berlinite (AlPO4) (P3121): theory against experiment

Transverse speed of sound
- calculated, r2SCAN: 3.57 km/s
- measured: 3.55 km/s (α-quartz type, 298 K, Hill average from single-crystal constants, ultrasonic pulse)

Electronic dielectric constant
- calculated, HSE06, on the structure from r2SCAN+rVV10: 2.32
- calculated, PBEsol: 2.408
- calculated, HSE06: 2.28
- calculated, LDA: 2.468
- calculated, r2SCAN shifted to the HSE06 gap: 2.29
- calculated, r2SCAN: 2.32
- measured: 2.32 (in the basal plane, optical value quoted from Weber's handbook)
- measured: 2.35 (along c, optical value quoted from Weber's handbook)

C33
- calculated, r2SCAN: 88.6 GPa
- measured: 85.8 GPa (berlinite, 298 K, constant electric field)
- measured: 87.2 GPa (berlinite, single crystal, approximately constant field)

C13
- calculated, r2SCAN: 13.3 GPa
- measured: 9.6 GPa (berlinite, single crystal)
- measured: 14.6 GPa (experiment quoted from Sidek et al.)
- measured: 13.5 GPa (berlinite, single crystal)
- measured: 13.1 GPa (berlinite, single crystal, approximately constant field)

Shear modulus
- calculated, r2SCAN+rVV10: 33 GPa
- calculated, r2SCAN: 33 GPa
- measured: 33 GPa (berlinite, single crystal, 298 K, isotropic average)
- measured: 33.02 GPa (α-quartz type, 298 K, Hill average from single-crystal constants, ultrasonic pulse)

Static dielectric constant
- calculated, r2SCAN: 4.49
- calculated, PBEsol: 4.644
- calculated, LDA: 4.776
- calculated, r2SCAN+rVV10: 4.6
- measured: 4.6 (single crystal, along a, clamped)
- measured: 4.73 (berlinite, single crystal, in the basal plane, unclamped)